First-principles data

thallium iron sulfide (TlFe2S2) (Cmmm) / r2SCAN+rVV10 / net magnetic moment: 0.00 μB per atom
Al1 H1 O6 Si2 (P1) / HSE06 hybrid DFT / calculated band gap: 7.02 eV
lead iodide (Cmmm) / DFT (PBE) / formation energy: -0.59 eV per atom [observed: PbI2 (P-3m1): formation enthalpy = -175 kJ/mol]
Ni-Rh compound NiRh (I41/amd) / DFT (PBE) / largest atomic moment: 0.88 μB / magnetisation: 0.73 T
molybdenum iridium silicide (MoIrSi) (Pnma) / DFT (PBE) / calculated band gap: 0.00 eV
potassium chromium fluoride (K3Cr4F12) (R-3), element: Cr / r2SCAN+U+V / mean U by linear response in r2SCAN: 6.45 eV / mean V to the ligands by linear response in r2SCAN: 1.70 eV
As3 S1 Sc3 Zr1 (P4/mmm) / r2SCAN meta-GGA / density: 5.06 g/cm³ / cohesive energy: 5.33 eV/atom / states at Fermi level: 0.335 per eV per atom
thiospinel CuFeCr4S8 / r2SCAN meta-GGA / volume: 17.4 Å³ per atom [observed: volume = 17.36 Å³/atom (diffraction)]
B2 C1 Pr1 Rh2 (I4/mmm) / r2SCAN+rVV10 / formation energy: -0.65 eV per atom
potassium thallium oxide (KTlO) (C2/m) / HSE06 hybrid DFT / calculated least direct gap: 2.48 eV
Br6 In2 Si1 (Fm-3m) / HSE06 hybrid DFT / calculated band gap: 1.63 eV
Nb-Rh-Ir compound NbRhIr (Pnma) / r2SCAN meta-GGA / net magnetic moment: 0.00 μB per atom